formula & space group & system & theory & remark & total magnetic moment per atom [μ_B/atom] & measured \\
\hline
Ba$_2$SrFeS$_6$ & I4/m, no. 87 & - & OFR2 & - & 0.39 & - \\
L12 TiCo$_3$ & - & uniaxial [111] strain of -0.75% & r²SCAN & doubtful & 0.70 & - \\
awaruite (Ni$_3$Fe) & - & - & r2SCAN-L & - & 1.25 & saturation moment per atom = 1.22 μB (single crystal, 300 K, atomically ordered, volume magnetization) \\
FeNb$_2$Ga$_2$ & P4/mbm, no. 127 & - & rSCAN & - & 0.47 & - \\
CoPt3 & Pm-3m & +0.5% uniaxial strain along [001] & LDA+SOC & - & 0.64 & unstrained Co0.25Pt0.75 (Pm-3m): saturation moment per atom = 0.7 μB \\
Ru2Si2U & I4/mmm & - & HISS & not the ground state & 0.00 & - \\
Co$_3$AgAl$_4$ & Im-3m, no. 229 & - & MS-B86bl & - & 0.31 & - \\
MgV$_2$O$_5$ & Cmcm, no. 63 & +1.12% [001]/[100] shear strain & r²SCAN & - & 0.25 & - \\